| Formula | Space group | Case | Theory | Result | lab value |
|---|---|---|---|---|---|
| Pd<sub>5</sub>CdP | P4/mmm, #123 | - | DFT (r2SCAN) | density of electronic states g(E) within roughly 0.2 eV on either side of the Fermi level 0.315 states/eV per atom | - |
| Ti<sub>6</sub>Sn<sub>2</sub>O | P-3m1, #164 | - | v2-sregTM | density of electronic states g(E) within roughly 0.2 eV on either side of the Fermi level 0.929 states/eV per atom | - |
| W<sub>2</sub>IrPt | P4/mmm, #123 | - | OFR2 | density of electronic states g(E) within roughly 0.2 eV on either side of the Fermi level 0.566 states/eV per atom; Fermi-surface average of v<sub>F</sub> 4.824 10⁵ m/s; total energy with respect to the Pmm2 structure 45.55 meV/atom | - |
| bct indium | - | +0.8% axial strain in the [110] direction | vdW-DF2 | density of electronic states g(E) within roughly 0.2 eV on either side of the Fermi level 0.660 states/eV per atom; Fermi-surface average of v<sub>F</sub> 10.64 10⁵ m/s; ħω_p (directional average) 7.943 eV; directionally averaged resistivity–mean free path product 9.197 10⁻¹⁶ Ω m² | unstrained In (I4/mmm): plasma energy = 10.9 eV (unrestricted Drude plus two-Lorentz fit) |